Ni2B (space group I4/mcm); vdW-DF-cx; unit-cell parameter a 4.937 angstrom; lattice parameter c 4.229 angstrom [experiment: a = 4.992, c = 4.247 Å]
vacancy-ordered double perovskite Rb2SnBr6 (space group Fm-3m); BEEF-vdW; unit-cell parameter a 11.089 angstrom [experiment: a = 10.577 Å (single crystal, 101 K, single-crystal X-ray diffraction)]
rock-salt RbI; r²SCAN+D4; elastic stiffness coefficient c33 29.7 GPa; elastic stiffness coefficient c44 2.9 GPa; elastic stiffness coefficient c66 2.9 GPa [experiment: C44 2.79 GPa (300 K)]
NbInCa2O6 (space group P2_1/c); revPBE+D3; V/N 12.6 Å³ per atom [experiment: volume 12.52 Å³/atom (diffraction)]
rutile MnF2 (space group P42/mnm); r²SCAN+rVV10; elastic stiffness coefficient c33 173 GPa; elastic stiffness coefficient c44 28.1 GPa; elastic stiffness coefficient c66 74.7 GPa [experiment: C33 169.1 GPa (single crystal, 200 K, ultrasonic velocity), C44 30.9 GPa (295 K, average of earlier room-temperature measurements), C66 69.7 GPa (295 K, average of earlier room-temperature measurements)]
rock-salt CsF; PBE0; bulk modulus B0 22 GPa [experiment: bulk modulus 23.5 GPa (NaCl structure, 298 K, adiabatic)]
rock-salt EuS; BEEF-vdW, with its ensemble's spread; formation energy -2.20 eV/atom [experiment: formation enthalpy -106.7 kcal/mol (298 K)]
NbSe3 (space group P2_1/m); MS2; elastic stiffness coefficient c33 84.2 GPa; elastic stiffness coefficient c44 33.0 GPa; elastic stiffness coefficient c66 10.0 GPa
ReK2H9 (space group P-62m); GGA-PBE; calculated bandgap energy 5.22 eV
orthorhombic CoHoO3; HSEsol (remark: 4f levels left out); calculated direct band gap 3.16 eV
monoclinic WZnO4; r²SCAN; εs 17.2 [experiment: static permittivity 15 (microwave permittivity)]
Al11NaO17 (space group P6_3/mmc); vdW-DF-cx; unit-cell parameter a 5.625 angstrom; lattice parameter c 22.684 angstrom [experiment: a = 5.59, c = 22.5 Å (D5_6)]
YBCO (Ba2YCu3O7); vdW-DF3-opt2; net spin moment 0.00 μB/atom
AuCl3 (space group P21/c); HSE; unit-cell parameter a 7.272 angstrom; unit-cell edge length b 11.755 angstrom; lattice parameter c 7.017 angstrom; lattice parameter β 115.96 deg [experiment: a = 6.57, b = 11.04, c = 6.44 Å (X-ray cell quoted from Acta Cryst. 11, on the paper's own axes)]
hexagonal InSc3; vdW-DF3-opt2; net spin moment 0.33 μB/atom [experiment: saturation moment per atom 0.038 μB (approximate)]
tetragonal zircon BiVO4 (space group I41/amd); r²SCAN+rVV10, corrected for spin-orbit coupling; calculated bandgap energy 2.60 eV